At the SCAN level, InAl₃BAs₅ (Cm, no. 8) shows a calculated smallest direct gap of 1.084 eV.
According to r2SCAN+D3(BJ), LaBr₃ (lanthanum bromide) (R3̄, no. 148) (on the lattice of YBr3) has a calculated smallest direct gap of 4.139 eV. In the lab, unstrained LaBr3 (P63/m) shows an optical gap of 5.4 eV (10 K, synchrotron luminescence excitation spectra).
At the HSE06 level, roquesite (CuInS₂) shows a calculated smallest direct gap of 1.333 eV. Experimentally, it has a band gap of 1.53 eV (bulk).
According to HSE06, Zn₂Al₂N₂SO (Pm, no. 6) has a calculated smallest direct gap of 2.102 eV and a directionally averaged hole effective mass (harmonic mean) of 0.559 m_e.
According to HSE06, Pb₂CoNbO₆ (lead cobalt niobium oxide) (Fm3̄m, no. 225) (remark: doubtful: two programs disagree under PBEsol) has a calculated smallest direct gap of 2.663 eV.
According to GAM, ordered In₀.₅Al₀.₅Te (Cm, no. 8) (+3% uniaxial strain along [100], other dimensions held) (remark: doubtful: it relaxed to a cell whose proportions differ from the given one's by over 8%) has a calculated smallest direct gap of 1.364 eV.
According to B3PW91, ordered Si₀.₅Ge₀.₂₅Sn₀.₂₅ (Pmm2, no. 25) (+4.5% biaxial strain in the (001) plane) has a calculated smallest direct gap of 1.092 eV.
At the PBEsol level, Rb₃ReO₄ (rubidium rhenium oxide) (Imm2, no. 44) (-1.2% uniaxial strain along [001]) shows a calculated smallest direct gap of 1.842 eV.
At the HSE12s level, AlGa₃PAs₂Sb (P1, no. 1) shows a calculated smallest direct gap of 1.452 eV.
At the HSE06 level, YAgSeTe (R-3m) (on the lattice of LaAgSeTe) shows a calculated smallest direct gap of 2.448 eV.
At the r2SCAN-L level, 21H-SiC (+3% biaxial strain in the (0001) plane) shows a calculated smallest direct gap of 2.955 eV. In the lab, unstrained SiC (cubic, F-43m) shows a smallest direct gap of 6.0 eV (300 K).
According to HSE06, LuI₃O₉ (P2₁/c, no. 14) (on the lattice of EuI3O9) has a calculated smallest direct gap of 5.383 eV.
According to r²SCAN, SrPtCl₆ (strontium platinum chloride) (R3̄m, no. 166) has a calculated smallest direct gap of 1.897 eV.
According to rev-vdW-DF2, ZrMo₂O₈ (zirconium molybdenum oxide) (P3̄m1, no. 164) (+2% uniaxial strain along [1-100]) has a calculated smallest direct gap of 3.137 eV.
At the PBEsol level, ZnN₂O₆ (Pa3̄, no. 205) shows a calculated smallest direct gap of 3.418 eV.
According to r2SCAN+D3(BJ), C₄H₁₁NO₂S (Pmn2₁, no. 31) has a calculated smallest direct gap of 6.951 eV.